Compound & Symmetry & System & Method & Remark & Result & lab value \\
\hline
SnYSbTe4 & - & isolated sheet & HSE03 & - & computed band gap 0.81 eV & - \\
InNbS4 & P-6m2 & - & optB88-vdW & - & density of states within about 0.2 eV of the Fermi level 1.026 states/eV per atom & - \\
germanane (GeH) & P-3m1, No. 164 & fixed SiH cell & r2SCAN+rVV10 & - & shear modulus (Hill average) 21.98 GPa; Young's modulus (Hill average) 53.93 GPa; elastic constant C11 134.9 GPa; elastic constant C12 43.18 GPa; elastic constant C13 11.90 GPa; elastic constant C33 19.41 GPa & - \\
LaSO & Cmce, No. 64 & uniaxially strained by +1.5% along [100], zero transverse strain & PBEsol & without LO-TO splitting & highest zone-center phonon frequency 498 cm-1 & unstrained LaSO (Cmce): highest zone-centre phonon = 498 cm⁻¹ (powder, Raman) \\
Ga2Al3Sb2As3 & Cm & - & MACE-MPA-0+D3(BJ) (machine-learned potential) & - & lowest optical phonon at the zone centre (negative if imaginary) 53.21 cm⁻¹ & - \\
TaNbO5 & C2/m, No. 12 & -1.2% strain applied along the [010] axis & PBEsol & - & mean electron effective mass 0.71 m_e & - \\
InGaAl2N4 & P-42m, No. 111 & under +2.25% shear between [110] and [001] & PBEsol & without LO-TO splitting & highest zone-center phonon frequency 668 cm-1 & - \\
VF2 & P4_2/mnm, No. 136 & +1% biaxial strain parallel to (001) & WC & - & net magnetic moment 1.00 μB/atom & - \\
VC & P63/mmc & started as NiAs type & r2SCAN & - & density of states at the Fermi level 0.656 states/eV per atom; mean Fermi velocity 3.056 10⁵ m/s & - \\
GeSb2S4 & I-4m2, No. 119 & - & rVV10 & - & energy relative to the R3m structure 59.41 meV/atom & - \\
L12 Pt3In & Pm-3m & - & PBEsol & - & bulk modulus 230 GPa & - \\
Y3Sc4N7 & R-3m, No. 166 & ordered, space group R-3m, 14% unlike pairs & PET-MAD-S 1.6 (machine-learned potential) & - & formation energy -2.07 eV/atom & - \\
Nb2WCN2 & Ima2, No. 46 & - & SevenNet-l3i5 (machine-learned potential) & - & highest zone-centre vibration of the computed cell 629.6 cm⁻¹; energy relative to the Amm2 order -2.688 meV/atom & - \\
Pb2MoO5 & C2/m, No. 12 & -2% strain applied along the [010] axis & HSE06@PBE & - & computed band gap 3.86 eV & unstrained Pb2MoO5 (C2/m): band gap = 4.25 eV (single crystal, optical absorption edge) \\
antiperovskite Sc3InN & - & -1.5% biaxial strain parallel to (001) & PET-MAD-S 1.6 (machine-learned potential) & without LO-TO splitting & highest zone-center phonon frequency 489 cm-1 & - \\
w-BN & - & under biaxial strain of +3% in the (0001) plane, other dimensions fixed & PBE & - & lowest optical phonon at the zone centre (negative if imaginary) 467.2 cm⁻¹; mean electronic relative permittivity 4.679 & unstrained BN (cubic, F-43m): electronic permittivity = 4.5 (300 K) \\
Rb2Cs2PBr & R-3m, No. 166 & - & PBE & - & bulk modulus 8 GPa & - \\
GeSiO4 & F-43m, No. 216 & - & HSE06 & - & computed band gap 6.05 eV & - \\
cubic TiH2 & - & - & rev-vdW-DF2 & - & density of states within about 0.2 eV of the Fermi level 0.584 states/eV per atom; mean Fermi velocity 1.915 10⁵ m/s & - \\
orthorhombic SiS2 & Ibam & - & PBE+D3 & - & hole mass (harmonic mean over directions) 1.566 m_e & - \\
Sr2ZrPbO6 & Amm2, No. 38 & - & SevenNet-0+D3(BJ) (machine-learned potential) & - & formation energy -2.53 eV/atom & - \\
HfZrGe2O8 & I-4, No. 82 & +1.6% biaxial strain parallel to (001) & PBE & - & volume 10.9 Å³/atom & - \\
InGaAs2 & P3m1, No. 156 & - & RPBE & - & volume 27.5 Å³/atom & - \\
Ba2ScTaO6 & P4/mmm, No. 123 & - & PBE & doubtful & hole mass (harmonic mean over directions) 1.669 m_e & - \\